Computed values

Q: What does PET-OMat-S (machine-learned potential) give for Ta2NbCN2 (Pm)?
A: The shear modulus (Hill average) is 161.3 GPa and the Young's modulus (Hill average) is 407.0 GPa.

Q: What does PET-OMat-S (machine-learned potential) give for GeSn5N8 (I-4, #82)?
A: The shear modulus (Hill average) is 45.00 GPa, the Young's modulus (Hill average) is 115.7 GPa, the elastic constant C11 is 116.1 GPa, the elastic constant C12 is 84.27 GPa, the elastic constant C13 is 72.24 GPa and the elastic constant C33 is 120.3 GPa.

Q: What does PET-OMat-S (machine-learned potential) give for Co2OTe (P3m1, #156) (remark: doubtful: it relaxed to a cell whose proportions differ from the given one's by over 8%)?
A: The shear modulus (Hill average) is 16.83 GPa, the Young's modulus (Hill average) is 46.47 GPa, the elastic constant C11 is 81.96 GPa, the elastic constant C12 is 57.29 GPa, the elastic constant C13 is 50.28 GPa and the elastic constant C33 is 105.2 GPa.

Q: What does GFN1-xTB (tight binding) give for Al3PAs2 (Imm2, #44)?
A: The shear modulus (Hill average) is 31.76 GPa, the Young's modulus (Hill average) is 82.52 GPa, the Poisson's ratio (Hill average) is 0.299, the Vickers hardness (empirical estimate) is 4.796 GPa, the longitudinal speed of sound in a polycrystal is 5.734 km/s and the transverse speed of sound in a polycrystal is 3.070 km/s.

Q: What does PET-OMat-S (machine-learned potential) give for CdHgSSe (P3m1)?
A: The shear modulus (Hill average) is 14.88 GPa, the Young's modulus (Hill average) is 40.34 GPa, the elastic constant C11 is 66.87 GPa, the elastic constant C12 is 39.23 GPa, the elastic constant C13 is 32.31 GPa and the elastic constant C33 is 79.00 GPa.

Q: What does PET-OMat-S (machine-learned potential) give for ScInN2 (P4/mmm, #123)?
A: The shear modulus (Hill average) is 111.2 GPa, the Young's modulus (Hill average) is 275.9 GPa, the elastic constant C11 is 356.8 GPa, the elastic constant C12 is 66.43 GPa, the elastic constant C13 is 119.5 GPa and the elastic constant C33 is 271.6 GPa.

Q: What does SevenNet-0 (machine-learned potential) give for L12 Fe3Ni?
A: The shear modulus (Hill average) is 34.45 GPa, the Young's modulus (Hill average) is 96.86 GPa, the elastic constant C11 is 175.0 GPa, the elastic constant C12 is 169.2 GPa, the elastic constant C44 is 101.2 GPa and the Poisson's ratio (Hill average) is 0.406.

Task: estimate the GFN1-xTB (tight binding) result for SnSi5 (C2/m, #12).
Answer: shear modulus (Hill average) 37.28 GPa, Young's modulus (Hill average) 97.09 GPa, Poisson's ratio (Hill average) 0.302, Vickers hardness (empirical estimate) 5.629 GPa, longitudinal speed of sound in a polycrystal 6.554 km/s and transverse speed of sound in a polycrystal 3.489 km/s

Task: estimate the Stillinger-Weber (force field) result for Hg5Zn3S4Se4 (Cm, #8).
Answer: shear modulus (Hill average) 25.60 GPa, Young's modulus (Hill average) 68.30 GPa, Poisson's ratio (Hill average) 0.334, longitudinal speed of sound in a polycrystal 3.839 km/s, transverse speed of sound in a polycrystal 1.917 km/s and elastic Debye temperature 220.5 K

Task: estimate the SevenNet-0 (machine-learned potential) result for ScFe2BiO6 (R3, #146).
Answer: shear modulus (Hill average) 55.47 GPa, Young's modulus (Hill average) 143.8 GPa, elastic constant C11 221.3 GPa, elastic constant C12 107.4 GPa, elastic constant C13 70.74 GPa and elastic constant C33 152.5 GPa

Q: What does PET-OMAD-S (machine-learned potential) give for Li4Tl3GaSe8 (R3m, #160)?
A: The shear modulus (Hill average) is 10.79 GPa, the Young's modulus (Hill average) is 28.89 GPa, the elastic constant C11 is 54.08 GPa, the elastic constant C12 is 28.74 GPa, the elastic constant C13 is 16.42 GPa and the elastic constant C33 is 43.21 GPa.

Q: What does GFN1-xTB (tight binding) give for Pb5STe4 (I4/mmm, #139)?
A: The shear modulus (Hill average) is 43.82 GPa, the Young's modulus (Hill average) is 113.6 GPa, the elastic constant C11 is 140.8 GPa, the elastic constant C12 is 119.0 GPa, the elastic constant C13 is 3.99 GPa and the elastic constant C33 is 304.5 GPa.

Q: What does MACE-MPA-0 (machine-learned potential) give for Ti3AuC (Pm-3m, #221)?
A: The shear modulus (Hill average) is 73.23 GPa, the Young's modulus (Hill average) is 193.0 GPa, the elastic constant C11 is 296.7 GPa, the elastic constant C12 is 116.5 GPa, the elastic constant C44 is 63.74 GPa and the Poisson's ratio (Hill average) is 0.318.

Task: estimate the PBEsol result for YSc2InN4 (I4/mmm, #139).
Answer: shear modulus (Hill average) 122.0 GPa, Young's modulus (Hill average) 301.2 GPa, elastic constant C11 341.0 GPa, elastic constant C12 100.6 GPa and elastic constant C13 120.8 GPa

Q: What does PET-MAD-S 1.6 (machine-learned potential) give for MgHg2Zn5Te8 (P3m1, #156)?
A: The shear modulus (Hill average) is 18.89 GPa, the Young's modulus (Hill average) is 49.42 GPa, the elastic constant C11 is 68.57 GPa, the elastic constant C12 is 31.52 GPa, the elastic constant C13 is 24.95 GPa and the elastic constant C33 is 86.68 GPa.

Q: What does PET-OMat-S (machine-learned potential) give for Sm2YCdZn4 (R-3m, #166)?
A: The shear modulus (Hill average) is 24.85 GPa, the Young's modulus (Hill average) is 65.22 GPa, the elastic constant C11 is 95.06 GPa, the elastic constant C12 is 50.13 GPa, the elastic constant C13 is 33.01 GPa and the elastic constant C33 is 100.1 GPa.

Task: estimate the LDA result for Cd2ZnS3 (P3m1).
Answer: shear modulus (Hill average) 21.94 GPa, Young's modulus (Hill average) 59.51 GPa, elastic constant C11 100.4 GPa, elastic constant C12 51.00 GPa and elastic constant C13 49.38 GPa

Q: What does GFN1-xTB (tight binding) give for Ge4Si (R-3m, #166)?
A: The shear modulus (Hill average) is 36.26 GPa, the Young's modulus (Hill average) is 93.10 GPa, the elastic constant C11 is 124.9 GPa, the elastic constant C12 is 48.39 GPa, the elastic constant C13 is 42.43 GPa and the elastic constant C33 is 129.0 GPa.

Q: What does SevenNet-0 (machine-learned potential) give for Sc3C2I (P-3m1, #164)?
A: The shear modulus (Hill average) is 56.95 GPa, the Young's modulus (Hill average) is 144.3 GPa, the elastic constant C11 is 210.5 GPa, the elastic constant C12 is 75.82 GPa, the elastic constant C13 is 45.07 GPa and the elastic constant C33 is 182.0 GPa.

Task: estimate the PET-OMAD-S (machine-learned potential) result for NbP (P-6m2, #187).
Answer: shear modulus (Hill average) 101.1 GPa, Young's modulus (Hill average) 254.4 GPa, elastic constant C11 240.7 GPa, elastic constant C12 106.0 GPa, elastic constant C13 144.5 GPa and elastic constant C33 355.1 GPa

Q: What does PET-MAD-S 1.6 (machine-learned potential) give for BaAlGa (P-6m2, #187)?
A: The shear modulus (Hill average) is 25.54 GPa, the Young's modulus (Hill average) is 62.84 GPa, the elastic constant C11 is 83.09 GPa, the elastic constant C12 is 19.70 GPa, the elastic constant C13 is 24.38 GPa and the elastic constant C33 is 52.36 GPa.

Task: estimate the MACE-MPA-0 (machine-learned potential) result for C (Fd-3m, #227).
Answer: shear modulus (Hill average) 401.3 GPa, Young's modulus (Hill average) 876.9 GPa, elastic constant C11 738.1 GPa, elastic constant C12 169.2 GPa, elastic constant C44 505.3 GPa and Poisson's ratio (Hill average) 0.093
Experimentally, it has a shear modulus of 530 GPa (diamond), a Young's modulus of 1000 GPa (diamond), a C11 of 1076 GPa (diamond, single crystal, 293 K, ultrasonic), a C12 of 124 GPa (diamond, single crystal, 298 K), a C44 of 578 GPa (single crystal, 300 K) and a Poisson's ratio of 0.07 (diamond, 298 K).

Q: What does SevenNet-l3i5 (machine-learned potential) give for wurtzite CdS (P63mc)?
A: The shear modulus (Hill average) is 15.06 GPa, the Young's modulus (Hill average) is 41.28 GPa, the elastic constant C11 is 74.11 GPa, the elastic constant C12 is 45.60 GPa, the elastic constant C13 is 38.80 GPa and the elastic constant C33 is 83.90 GPa.
When it is measured, the shear modulus is 15 GPa (hexagonal, polycrystal, 293 K), the Young's modulus is 42 GPa, the C11 is 90.7 GPa, the C12 is 54 GPa (greenockite, single crystal, 298 K), the C13 is 46.2 GPa (hexagonal, single crystal, constant electric field) and the C33 is 91.83 GPa (wurtzite, single crystal, 300 K, adiabatic).

Task: estimate the PBE result for Al2PN (R3m, #160) (remark: doubtful).
Answer: shear modulus (Hill average) 46.58 GPa, Young's modulus (Hill average) 122.6 GPa, elastic constant C11 167.4 GPa, elastic constant C12 87.16 GPa, elastic constant C13 56.38 GPa and elastic constant C33 273.1 GPa

Task: estimate the MACE-MPA-0 (machine-learned potential) result for CSi11 (P3m1, #156).
Answer: shear modulus (Hill average) 46.38 GPa, Young's modulus (Hill average) 118.3 GPa, elastic constant C11 155.2 GPa, elastic constant C12 54.94 GPa, elastic constant C13 47.56 GPa and elastic constant C33 180.1 GPa

Q: What does MACE-MPA-0 (machine-learned potential) give for Ti3Ni3GeSi2 (P-62m, #189)?
A: The shear modulus (Hill average) is 71.49 GPa, the Young's modulus (Hill average) is 185.0 GPa, the elastic constant C11 is 216.8 GPa, the elastic constant C12 is 87.64 GPa, the elastic constant C13 is 131.8 GPa and the elastic constant C33 is 218.7 GPa.

Q: What does MACE-MPA-0 (machine-learned potential) give for LiNiGaCl6 (P-31c) (remark: not the ground state)?
A: The shear modulus (Hill average) is 20.28 GPa, the Young's modulus (Hill average) is 52.63 GPa, the elastic constant C11 is 65.63 GPa, the elastic constant C12 is 30.79 GPa, the elastic constant C13 is 29.04 GPa and the elastic constant C33 is 82.12 GPa.

Q: What does PET-MAD-S 1.6 (machine-learned potential) give for Sn2SSe (R-3m, #166)?
A: The shear modulus (Hill average) is 26.82 GPa, the Young's modulus (Hill average) is 68.73 GPa, the elastic constant C11 is 86.97 GPa, the elastic constant C12 is 29.90 GPa, the elastic constant C13 is 40.93 GPa and the elastic constant C33 is 73.59 GPa.

Task: estimate the Stillinger-Weber (force field) result for Hg3SSeTe (Imm2, #44).
Answer: shear modulus (Hill average) 17.11 GPa, Young's modulus (Hill average) 46.18 GPa, Poisson's ratio (Hill average) 0.350, longitudinal speed of sound in a polycrystal 3.025 km/s, transverse speed of sound in a polycrystal 1.455 km/s and elastic Debye temperature 158.9 K

Q: What does SevenNet-l3i5 (machine-learned potential) give for VWC (P3m1, #156)?
A: The shear modulus (Hill average) is 89.52 GPa, the Young's modulus (Hill average) is 240.9 GPa, the elastic constant C11 is 364.5 GPa, the elastic constant C12 is 172.8 GPa, the elastic constant C13 is 218.3 GPa and the elastic constant C33 is 404.6 GPa.

Q: What does PBE give for PbAl2TiO6 (P4/mmm, #123)?
A: The shear modulus (Hill average) is 107.7 GPa, the Young's modulus (Hill average) is 270.4 GPa, the elastic constant C11 is 314.1 GPa, the elastic constant C12 is 152.9 GPa and the elastic constant C13 is 103.8 GPa.

Q: What does MACE-MPA-0 (machine-learned potential) give for Ba2RuTaO6 (Fm-3m, #225)?
A: The shear modulus (Hill average) is 69.13 GPa, the Young's modulus (Hill average) is 181.6 GPa, the elastic constant C11 is 254.5 GPa, the elastic constant C12 is 116.5 GPa, the elastic constant C44 is 69.19 GPa and the Poisson's ratio (Hill average) is 0.314.